rock-salt TaC [Fm-3m] by GGA-PBEsol -> volume 10.9 Å³/atom; vs experiment: volume 11.04 Å³/atom (diffraction)